Computed values

According to PBE, the (11-20) surface of VNbCN (P3m1) (8.7 Å film) has a DOS near E_F (about ±0.2 eV) of 0.687 states/eV per atom.

At the optB86b-vdW level, a sheet of trigonal Sn4TeS3Se4 (P3m1) (2 layers) shows an ionization potential of 6.03 eV.

According to rSCAN, a sheet of rhombohedral GeSb2Se2Te2 (R3m) (1 layer) (remark: doubtful) has a conduction band minimum below the vacuum level of 5.15 eV.

According to PBE, a (10-11)-oriented rhombohedral PdNi4 surface (R-3m) (8.9 Å film) has a DOS near E_F (about ±0.2 eV) of 1.617 states/eV per atom, a spin polarization around the Fermi energy of -76.11 % and a highest spin magnetic moment among all atomic sites of 0.846 μB.

At the PBE+D3(BJ) level, trigonal HfSTe (P3m1) shows a unit cell dimension a of 3.734 angstrom and a c of 6.240 angstrom.

According to PBE, Mo substituting for W in delta-WN (P-6m2) (1 in 18) has a DOS near E_F (about ±0.4 eV) of 0.534 states/eV per atom.

According to LAK, triclinic Ta6NbSbN8O8 (P1) (remark: doubtful: it includes the strain energy of another functional's geometry) has a ΔE_mix vs. Cm Ta3NbN4O4 and Cm Ta3SbN4O4 of 1.239 meV per atom.

According to PBEsol, a (10-10)-oriented NiAs-type PtSn surface (10.7 Å film) has a vacuum work function of 4.41 eV.

At the rSCAN level, neutral antisite nickel on the iron sublattice in hexagonal NiFe (P-6m2) (36-atom cell, Ni-rich) (remark: doubtful: it includes the strain energy of another functional's geometry) shows a formation energy of -0.40 eV.

At the optB86b-vdW level, B2 AuMg (Pm-3m) (remark: doubtful: it includes the strain energy of another functional's geometry) shows a heat of formation of -0.62 eV atom⁻¹.

At the PBEsol level, a neutral Al vacancy (site 2 of 3) in In2GaAl3N6 (Cm) (36-atom cell) shows an average outward displacement of the defect's nearest neighbors of 0.287 angstrom and a maximum change in position of a host atom of 0.331 angstrom.

According to vdW-DF-C09, orthorhombic SiSn (Imm2) has a calculated HOMO-LUMO gap of 0.109 eV.

According to PBEsol, a (1 1 1)-oriented cubic Rb2SbCl6 surface (Fm-3m) (17.5 Å film) has a vacuum work function of 5.23 eV.

According to PBEsol, bcc V has a DOS near E_F (about ±0.4 eV) of 1.574 states/eV per atom, an intraband plasma frequency ω_p (isotropic average) of 8.431 eV and an orientation-averaged ρλ product of 3.366 10⁻¹⁶ Ω m². Experimentally, V (Im-3m) has a plasma energy of 4.9 eV (295 K, Drude fit).

At the PET-OMat-S (machine-learned potential) level, ruthenium on the indium site (site 4 of 5) in monoclinic In5N2P3 (Cm) (1 in 15) shows a substitution energy E_sub of 0.50 eV.

At the PBE level, a (1 0 0)-oriented rutile HfO2 surface (P42/mnm) (7.2 Å film) shows an ionization potential of 7.42 eV.

At the PBE level, a (1 1 0)-oriented cubic LiNiCdIn surface (F-43m) (6.8 Å film) shows a calculated bandgap energy of 0.00 eV.

At the PBE level, chlorine on the oxygen site (6-fold site) in tetragonal Sr2HfRuO6 (I4/m) (8.33% Cl) shows a unit cell dimension a of 5.742 angstrom, a c of 8.426 angstrom, a ⟨d⟩ from the doped site to its 2 NNs of 2.390 angstrom and a change in average atomic volume of 5.689 %.

At the r2SCAN level, vanadium on the niobium site in tetragonal Ti2NbN3 (I4/mmm) (1 in 5) shows a DOS near E_F (about ±0.4 eV) of 0.437 states/eV per atom.

According to PBE, a neutral phosphorus vacancy defect (next to 1 Al and 3 Ga) in trigonal Ga3Al2InN3P3 (P31m) (36-atom cell) has an average outward displacement of the defect's nearest neighbors of -0.088 angstrom and a maximum change in position of a host atom of 0.401 angstrom.

At the WC level, Fe substituting for Ga in wurtzite GaAs (P63mc) (25% Fe) shows a net spin magnetic moment per cell of 3.026 μB and a highest spin magnetic moment among all atomic sites of 2.579 μB.

At the HSE06@PBE level, a (1 1 0)-oriented zinc-blende SiGe surface (F-43m) (4.0 Å film, hydrogen-capped) shows a calculated bandgap energy of 2.91 eV. Experimentally, Si0.5Ge0.5 (alloy, amorphous) has an optical gap of 1.45 eV (film, hydrogenated a-Si,Ge:H, about 50 at.% Ge, glow discharge, Tauc plot).

According to PBEsol, tetragonal PbTiO3 (P4mm) has a unit cell dimension a of 3.862 angstrom. When it is measured, a = 3.9, c = 4.142 Å (tetragonal perovskite, 298 K, X-ray powder diffraction).

According to PBE, neutral antisite phosphorus on the arsenic sublattice (site 2 of 2) in monoclinic In5P2As2Sb (Cm) (30-atom cell, from the pure elements) (remark: doubtful: it includes the strain energy of another functional's geometry) has a formation energy of -0.12 eV.

According to PET-OMat-S (machine-learned potential), orthorhombic NiSi (Pmmn) has a heat of formation of -0.46 eV atom⁻¹. In experiments on NiSi (Pnma), the formation enthalpy is -20.6 kcal/mol (298 K).

According to PBE+D3(BJ), a sheet of rhombohedral In2SeS (R3m) (3 layers) has a cleavage energy E_cl of 0.31 J/m^2.

At the PBEsol level, a (0 0 1)-oriented ramsdellite MnO2 surface (Pnma) (4.6 Å film) (remark: not the ground state) shows an ionization potential of 6.47 eV.

According to rev-vdW-DF2, monoclinic Mn2P2As3Br2Cl (Cm) has a density of 4.446 g/cm^3, a mean distance to the closest neighbouring atom of 2.453 angstrom, a unit cell dimension a of 6.812 angstrom, a lattice parameter b of 11.64 angstrom, a c of 5.573 angstrom and a ∠(a, c) of the conventional cell of 90.24 degrees.

At the LDA level, MnFePtNi9 (Amm2) (remark: doubtful: it includes the strain energy of another functional's geometry) shows a ΔE_mix vs. Cmmm Mn2PtNi9 and Cmmm Fe2PtNi9 of 1.312 meV per atom.

According to AM05, N substituting for O (next to 1 Co and 3 Cr) in CoMgCr4O8 (F-43m) (6.25% N) (remark: not the ground state; doubtful: the moment doesn't fit the electron count, so bands are partly filled on this k-mesh) has a net spin magnetic moment per cell of 28.52 μB and a highest spin magnetic moment among all atomic sites of 2.815 μB.

At the r2SCAN level, C40 TaSi2 shows a DOS near E_F (about ±0.2 eV) of 0.316 states/eV per atom.

At the PBEsol level, palladium on the copper site in monoclinic Co2Cu (P2/m) (12.5% Pd) shows a DOS near E_F (about ±0.4 eV) of 1.120 states/eV per atom, a spin polarization around the Fermi energy of -68.42 %, a net spin magnetic moment per cell of 26.48 μB and a highest spin magnetic moment among all atomic sites of 1.696 μB.